Simulation summary

B2O3 in I-43d by r2SCAN meta-GGA -> bulk modulus 6 GPa [lab value: B2O3 (amorphous, glass): bulk modulus = 14.2 GPa (ultrasonic)]
Ni7PtGa16S32 in Cm by r2SCAN+rVV10 -> bulk modulus 46 GPa
Zr3Ge2N2 in R-3m by r2SCAN meta-GGA -> bulk modulus 159 GPa
NaSr6O6F in R-3 by r2SCAN meta-GGA -> bulk modulus 80 GPa
Mn9Ag2Al5 in P4/mmm by r2SCAN meta-GGA -> bulk modulus 70 GPa
CrZr3N6 in Cmc21 by r2SCAN meta-GGA -> bulk modulus 197 GPa
SnTa2O6 in Pnma by r2SCAN meta-GGA -> bulk modulus 64 GPa
potassium aluminium tungstate in P-3m1 by r2SCAN meta-GGA -> bulk modulus 45 GPa
Ni4B2P in Pnma by DFT-LDA -> bulk modulus 257 GPa
Hf7Mo9Si8 in Pm by r2SCAN meta-GGA -> bulk modulus 202 GPa
Na3W7N12 in P-31m by r2SCAN meta-GGA -> bulk modulus 217 GPa
Sr4In in Pbcm by r2SCAN meta-GGA -> bulk modulus 14 GPa
Y5Ru2Sb in I4/mcm by r2SCAN meta-GGA -> bulk modulus 65 GPa
SrLaPt6P2 in P-4m2 by r2SCAN meta-GGA -> bulk modulus 144 GPa
barium manganese arsenide in I4/mmm by r2SCAN+rVV10 -> bulk modulus 53 GPa
CaRhO3 in C2/m by r2SCAN meta-GGA -> bulk modulus 90 GPa
Zr8Ge3Si12P in Pmm2 by r2SCAN meta-GGA -> bulk modulus 127 GPa
Mg11HgB18O39 in P3m1 by r2SCAN meta-GGA -> bulk modulus 181 GPa
LiBaGaAl2N4 in P42/m by r2SCAN+rVV10 -> bulk modulus 137 GPa
MgTi2N3 in Immm by r2SCAN meta-GGA -> bulk modulus 250 GPa
Th5Ag2Sb in I4/mcm by r2SCAN+rVV10 -> bulk modulus 79 GPa
RbCd2AlTe4 in I-42m by r2SCAN+rVV10 -> bulk modulus 28 GPa
ZnFe2(SeO4)4 in P-1 by r2SCAN+U -> bulk modulus 28 GPa
C40 TiSi2 in P6222 by DFT (PBEsol) -> bulk modulus 154 GPa [lab value: TiSi2 (Fddd): bulk modulus = 148.9 GPa (single crystal, Hill average of Nakamura's measured elastic constants)]
NiCd in Cmcm by r2SCAN meta-GGA -> bulk modulus 118 GPa
LiV3O4 in Pm-3m by r2SCAN meta-GGA -> bulk modulus 195 GPa
CeNb2C3 in P-3m1 by DFT (PBEsol) -> bulk modulus 243 GPa
RhTi3Se6 in R-3 by r2SCAN meta-GGA -> bulk modulus 68 GPa
ZrAl4C4 in P-3m1 by r2SCAN meta-GGA -> bulk modulus 185 GPa
Li7MgSi8O7N9 in P1 by r2SCAN+rVV10 -> bulk modulus 121 GPa
Lu3TaO7 in C2221 by r2SCAN meta-GGA -> bulk modulus 160 GPa
Cu2(SeO2)(SeO4)2 in P1 by r2SCAN+U+rVV10 -> bulk modulus 34 GPa